According to r2SCAN meta-GGA, Ir<sub>2</sub>Al<sub>3</sub> in Immm has a net spin moment of 0.00 μB/atom.
At the r2SCAN meta-GGA level, Li2LaCu4 in I4/mmm shows a shear elastic modulus of 23 GPa and a modulus of elasticity of 62 GPa.
According to r2SCAN meta-GGA, the (001) surface of La3AgN in Cmcm has a surface formation energy of 0.78 J m⁻².
According to rev-vdW-DF2, LaGeI in P-3m1 has an average volume per atom of 32.3 A^3/atom.
At the HSE06 hybrid DFT level, HgZnSeS in R3m shows an average volume per atom of 24.5 A^3/atom.
At the r2SCAN meta-GGA level, Ti3BiTe in P4/nmm shows a highest magnetic moment on any atom of 1.04 μ_B, a magnetic polarization J of 0.00 T, a magnitude of the spin polarisation of the Fermi-level density of states of 0.00 % and an energy change from FM to the most stable non-FM ordering of -18 meV per magnetic atom.
According to GGA-PBEsol, molybdenum mononitride in P6<sub>3</sub>/mmc has a ρ<sub>calc</sub> of 9.31 g cm⁻³, an energy above the lowest-energy combination of other phases of 21 meV/atom and a Fermi-level density of states of 0.37 per eV per atom. Experiment gives MoN (phase not stated) a density of 9180 kg/m³.
According to r2SCAN meta-GGA, vanadium monoboride in R-3m has an average volume per atom of 9.6 A^3/atom. In experiments on VB (Cmcm), the volume is 9.16 Å³/atom (295 K, diffraction).
At the the study of doping limits (r²SCAN, against HSE06's band edges) level, ferroelectric lithium tantalate shows an n-type Fermi-level limit below E<sub>C</sub> of 0.33 eV.
According to r²SCAN+U, Sr<sub>16</sub>Cr<sub>7</sub>TiSb<sub>8</sub>O<sub>48</sub> in I4/m has an enthalpy of formation of -2.65 eV atom⁻¹.
At the HSE06 hybrid DFT level, ilmenite magnesium metastannate shows a calculated lowest direct bandgap of 4.73 eV.
At the r2SCAN meta-GGA level, YAl<sub>2</sub>Si<sub>2</sub> in P-3m1 shows an enthalpy of formation of -0.41 eV atom⁻¹.
At the r2SCAN meta-GGA level, LiMgAlSe<sub>3</sub> in Cc shows a ρ<sub>calc</sub> of 3.36 g cm⁻³, an energy above the lowest-energy combination of other phases of 14 meV/atom and a cohesive energy (E<sub>coh</sub>) of 3.73 eV atom⁻¹.
According to HSE06 with spin-orbit coupling, SbAsTe3 in C2/m has a calculated band-gap energy of 0.35 eV.
According to G0W0 with spin-orbit coupling, tungsten dinitride in P6<sub>4</sub>22 has a calculated band-gap energy of 1.59 eV.
At the r²SCAN+rVV10 level, a LiSn<sub>2</sub>Se<sub>3</sub>(010) slab in Immm shows a surface formation energy of 0.41 J m⁻².
At the RPBE level, Pd<sub>4</sub>Te in Fdd2 (remark: +1.56 eV on another face) shows an adsorption energy of atomic oxygen at the GGA-RPBE level of 2.00 eV.
According to r2SCAN meta-GGA, a neutral vacant gallium site (VGa) in ordered In<sub>0.125</sub>Ga<sub>0.875</sub>As in F-43m (Ga-rich) has a formation energy of 3.50 eV.
According to an estimate of Ce³⁺'s light (PBEsol ΔSCF and a learned potential's force constants), tetragonal yttrium oxyfluoride has an estimated Ce³⁺ Stokes shift of 0.09 eV and a predicted full width at half maximum of each of the two Ce³⁺ emission sub-bands at 300 K of 131 meV.
At the GGA-PBEsol level, Ti<sub>2</sub>CN in R-3m shows a ρ<sub>calc</sub> of 5.27 g cm⁻³, an energy above the lowest-energy combination of other phases of 7 meV/atom and a Fermi-level density of states of 0.33 per eV per atom.
According to r2SCAN meta-GGA, Nb<sub>3</sub>GeC in Cmcm has an enthalpy of formation of -0.64 eV atom⁻¹.
According to r²SCAN+rVV10, Li<sub>2</sub>NdZn<sub>4</sub> in I4/mmm has an equilibrium crystal shape (ECS) elongation of 1, a Wulff shape flatness of 1.028, a Wulff area ratio A<sub>hkl</sub>/A<sub>total</sub> for the dominant form of 29 %, a surface energy weighted by Wulff facet area fractions of 1.15 J m⁻², an energy of formation of a 5 nm nanocrystal of -0.128 eV atom⁻¹ and an ECS sphericity of 0.97.
According to r2SCAN meta-GGA, double perovskite neodymium magnesium titanate has an enthalpy of formation of -3.54 eV atom⁻¹.
According to r²SCAN+rVV10, Bi<sub>3</sub>GeSe<sub>6</sub> in Cmc2<sub>1</sub> has a K<sub>0</sub> of 42 GPa.
According to r2SCAN meta-GGA, TlBiSe2 in R-3m has an enthalpy of formation of -0.51 eV atom⁻¹.
According to r²SCAN+rVV10, Sc<sub>5</sub>Sb<sub>4</sub>Se in I4/m has a ρ<sub>calc</sub> of 5.44 g cm⁻³, an energy above the lowest-energy combination of other phases of 5 meV/atom, a cohesive energy (E<sub>coh</sub>) of 4.77 eV atom⁻¹ and a Fermi-level density of states of 0.25 per eV per atom.
At the a hybrid's calculation of manganese's light (HSE06 ΔSCF on r²SCAN+U's structure, scaled to measurement) level, magnesium antimonate in P-31m shows a photon energy of Mn(II) emission of 2.162 eV.
According to GGA-PBEsol, Au in Fm-3m has a K<sub>0</sub> of 176 GPa. In experiments on it, the bulk modulus is 180 GPa (fcc).
According to r2SCAN meta-GGA, Th<sub>2</sub>Cu<sub>2</sub>In in Cmmm has a ρ<sub>calc</sub> of 10.17 g cm⁻³, an energy above the lowest-energy combination of other phases of -15 meV/atom, a cohesive energy (E<sub>coh</sub>) of 4.72 eV atom⁻¹ and a Fermi-level density of states of 0.72 per eV per atom.
At the r²SCAN, against HSE06's band edges level, a sodium interstitial defect (Na<sub>i</sub>) in rhombohedral lanthanum aluminate shows a donor transition level below the conduction band minimum of 0.60 eV and a deepest defect level measured from the nearest band edge of 0.60 eV.
At the r2SCAN meta-GGA level, Ta<sub>4</sub>MoSb<sub>4</sub> in I4/m shows a net spin moment of 0.00 μB/atom.
At the r2SCAN meta-GGA level, Ba6SnSbN2 in P-6m2 shows a ρ<sub>calc</sub> of 5.36 g cm⁻³, an energy above the lowest-energy combination of other phases of 15 meV/atom, a cohesive energy (E<sub>coh</sub>) of 3.66 eV atom⁻¹ and a Fermi-level density of states of 0.63 per eV per atom.